Simulation summary

Q: What does DFT (PBE) give for NaLaHfTiO6 (space group F-43m) (remark: doubtful)?
A: The mean electron mass is 0.67 m_e.

Task: estimate the MACE-MPA-0 (machine-learned potential) result for rhombohedral Hf2NbTi2C5 (space group R3m, no. 160) (+0.75% biaxial strain in the (0001) plane).
Answer: energy relative to the unstrained cell 2.133 meV/atom and mean in-plane stress, positive in tension 3.952 GPa

Task: estimate the PET-OMAD-S (machine-learned potential) result for monoclinic W3GeSi5 (space group Cm, no. 8) (+3% uniaxial strain along [010], other dimensions held).
Answer: energy relative to the unstrained cell 15.45 meV/atom and uniaxial stress, positive in tension 11.67 GPa

Task: estimate the Stillinger-Weber (force field) result for a sheet of MoS2.
Answer: mean in-plane Young's modulus of the sheet 97.79 N/m

Q: What does revPBE give for tetragonal CaHg2Sb2 (space group I4/mmm, no. 139) (at 4 GPa)?
A: The density of states within about 0.2 eV of the Fermi level is 0.457 states/eV per atom.

Q: What does DFT (PBE) give for orthorhombic Y2Se2HI (space group Pmm2, no. 25) (remark: doubtful: it includes the strain energy of another functional's geometry)?
A: The energy of formation is -1.5 eV/atom.

Task: estimate the DFT (PBEsol) result for tetragonal Ca2ScNbO6 (space group P4/mmm, no. 123) (at 3 GPa).
Answer: lattice constant a 3.963 Å, lattice constant c 7.976 Å, density 4.163 g/cm³, mean distance to the nearest neighbour 2.088 Å, shortest distance from Sc to its first shell of neighbours 1.981 Å and longest distance from Sc to its first shell of neighbours 2.060 Å

Q: What does SevenNet-0+D3(BJ) (machine-learned potential) give for orthorhombic In2O2ClBr (space group Pmm2, no. 25) (+2.25% shear strain between [100] and [001])?
A: The energy relative to the unstrained cell is 0.371 meV/atom and the shear stress is 0.250 GPa.

Task: estimate the DFT (PBE) result for orthorhombic MgMn4Ge (space group Pmc21, no. 26).
Answer: net moment 0.1 μB/atom

Q: What does DFT (PBEsol) give for CuIn4 (space group C2/m) (at 6 GPa)?
A: The density of states within about 0.2 eV of the Fermi level is 0.406 states/eV per atom.

Q: What does DFT (PBE) give for monoclinic BiFe2SbO6 (space group Cm, no. 8) (+1% biaxial strain in the (100) plane) (remark: doubtful)?
A: The density of states within about 0.2 eV of the Fermi level is 0.097 states/eV per atom and the spin polarisation near the Fermi level is -10.60 %.

Task: estimate the PBE+D3(BJ) result for trigonal HfTiSSe3 (space group P3m1, no. 156).
Answer: elastic constant C44 16.87 GPa and Poisson's ratio (Hill average) 0.205

Q: What does GFN1-xTB (tight binding) give for rhombohedral ordered PbSe0.5Te0.5 (space group R-3m, no. 166) (+2% biaxial strain in the (0001) plane)?
A: The volume is 28 Å³/atom.

Q: What does DFT (PBE) give for orthorhombic HfSiO4 (hafnium orthosilicate) (space group Cmmm, no. 65)?
A: The longest distance from Si to its first shell of neighbours is 1.893 Å.

Task: estimate the SevenNet-0 (machine-learned potential) result for TaMnMoP3 (space group R3).
Answer: shear modulus (Hill average) 54.86 GPa, Young's modulus (Hill average) 147.9 GPa, elastic constant C11 181.3 GPa, elastic constant C12 117.0 GPa, elastic constant C13 155.2 GPa and elastic constant C33 358.6 GPa

Task: estimate the hybrid DFT (HSE06) result for a sheet of MoTe2.
Answer: calculated band gap 1.5 eV

Task: estimate the DFT (PBEsol) result for orthorhombic CoPdGe2 (space group Pmn21, no. 31).
Answer: lattice constant a 3.402 Å, lattice constant b 5.498 Å, lattice constant c 6.099 Å, density 9.043 g/cm³, mean distance to the nearest neighbour 2.381 Å and shortest distance from Pd to its first shell of neighbours 2.376 Å

Q: What does DFT (r2SCAN) give for cubic ordered CuI0.25Cl0.75 (space group P-43m, no. 215) (remark: doubtful)?
A: The shortest distance from I to its first shell of neighbours is 2.566 Å and the longest distance from I to its first shell of neighbours is 2.566 Å.

Task: estimate the PET-MAD-S 1.6 (machine-learned potential) result for orthorhombic CdZn2S2Se (space group Imm2, no. 44).
Answer: volume 22 Å³/atom

Task: estimate the HSE06@PBE result for SnSi7C8 (space group P3m1) (-1% uniaxial strain along [0001]).
Answer: calculated smallest direct gap 3.660 eV

Q: What does rev-vdW-DF2 give for orthorhombic BN (boron nitride) (space group Fmm2, no. 42) (-3.6% biaxial strain in the (010) plane)?
A: The volume is 8 Å³/atom.
Measurements on unstrained BN (F-43m) find a volume of 5.91 Å³/atom (diffraction).

Task: estimate the DFT (PBEsol) result for orthorhombic W2IrPt (space group Pmm2, no. 25) (-1.5% biaxial strain in the (100) plane).
Answer: density of states within about 0.2 eV of the Fermi level 0.487 states/eV per atom, mean Fermi velocity 5.148 10⁵ m/s, energy relative to the unstrained cell 15.24 meV/atom and mean in-plane stress, positive in tension -11.19 GPa

Q: What does PET-MAD-S 1.6+D3(BJ) (machine-learned potential) give for hexagonal ordered W0.5Mo0.5S2 (space group P-6m2, no. 187) (+1% uniaxial strain along [1-100])?
A: The volume is 18 Å³/atom.

Task: estimate the PBE+D3(BJ) result for tetragonal ordered InP0.5As0.5 (space group P-4m2, no. 115) (+1% biaxial strain in the (001) plane, other dimensions held).
Answer: energy relative to the unstrained cell 2.043 meV/atom and mean in-plane stress, positive in tension 1.210 GPa